C24H16Cl2CuN2O4 (space group P-1, No. 2)
functional: r²SCAN+rVV10
bulk modulus B_0: 18 GPa

In2TaF8 (space group P-1)
functional: r²SCAN+rVV10
bulk modulus B_0: 29 GPa

Sc5Si2Te (space group I4/mcm)
functional: DFT-r2SCAN
bulk modulus B_0: 83 GPa

La2MnScS5 (space group Cmc2_1, No. 36)
functional: DFT-r2SCAN
bulk modulus B_0: 74 GPa

BaAgTeF (space group P4/nmm, No. 129)
functional: r²SCAN+rVV10
bulk modulus B_0: 49 GPa

TiPd5Al4 (space group P4/mmm)
functional: DFT-r2SCAN
bulk modulus B_0: 169 GPa

LaYTeSe (space group R3m, No. 160)
functional: r²SCAN+rVV10
bulk modulus B_0: 70 GPa

Y3CuSnSe7 (space group P63)
functional: DFT-r2SCAN
bulk modulus B_0: 54 GPa

La2NiAg (space group P2_1/m, No. 11)
functional: DFT-r2SCAN
bulk modulus B_0: 52 GPa

SrCuRuO6 (space group C2, No. 5)
functional: DFT-r2SCAN
bulk modulus B_0: 86 GPa

Rb2NaMn3F12 (space group P-1)
functional: r²SCAN+U
bulk modulus B_0: 35 GPa

RhSi2 (space group Cmce, No. 64)
functional: DFT-r2SCAN
bulk modulus B_0: 188 GPa

La12In3Sn (space group P4/mmm)
functional: DFT-r2SCAN
bulk modulus B_0: 37 GPa

La3RuZn (space group P-1)
functional: DFT-r2SCAN
bulk modulus B_0: 36 GPa

Zr2NbGa2 (space group P4/mbm, No. 127)
functional: DFT-r2SCAN
bulk modulus B_0: 127 GPa

CaMn8S16 (space group P-3m1, No. 164)
functional: r²SCAN+rVV10
bulk modulus B_0: 46 GPa

Ta2VMn (space group P4/mmm)
functional: DFT-r2SCAN
bulk modulus B_0: 179 GPa

NaCl-type GaTe
functional: DFT-r2SCAN
bulk modulus B_0: 54 GPa
expt.: GaTe (C2/m): bulk modulus = 30 GPa (lattice constants under pressure)

FeAlO(PO4) (space group P21/c)
functional: r²SCAN+U
bulk modulus B_0: 91 GPa

BiRuO4 (space group C2/c, No. 15)
functional: DFT-r2SCAN
bulk modulus B_0: 103 GPa

Sr3Au2Sn2 (space group C2/m, No. 12)
functional: DFT-r2SCAN
bulk modulus B_0: 42 GPa

GdBCO (Ba2GdCu3O7)
functional: DFT-r2SCAN
bulk modulus B_0: 127 GPa
expt.: bulk modulus = 155 GPa (powder, oxygen-deficient O7-δ, high-pressure X-ray diffraction)

Sc5Ni4Zn (space group P4/mmm, No. 123)
functional: DFT-r2SCAN
bulk modulus B_0: 107 GPa

La3GaI3 (space group I4_132, No. 214)
functional: r²SCAN+rVV10
bulk modulus B_0: 32 GPa

Er2O2Se (space group P-3m1, No. 164)
functional: DFT-r2SCAN
bulk modulus B_0: 127 GPa

La7GdO12 (space group I2_12_12_1, No. 24)
functional: DFT-r2SCAN
bulk modulus B_0: 121 GPa

MgTi4Pt5 (space group P4/mmm, No. 123)
functional: DFT-r2SCAN
bulk modulus B_0: 190 GPa

SrLaGa (space group Cmcm, No. 63)
functional: DFT-r2SCAN
bulk modulus B_0: 23 GPa

TaCoNiIr (space group Pmmm, No. 47)
functional: DFT-r2SCAN
bulk modulus B_0: 268 GPa

Y2VGa6 (space group P-3m1, No. 164)
functional: DFT-r2SCAN
bulk modulus B_0: 86 GPa

Y3Ag3TeS8 (space group R-3m)
functional: DFT-r2SCAN
bulk modulus B_0: 60 GPa

MnP-type NiSi (space group Pnma)
functional: DFT-r2SCAN
bulk modulus B_0: 181 GPa
expt.: bulk modulus = 165 GPa (powder, 300 K, synchrotron X-ray diffraction in a diamond anvil cell)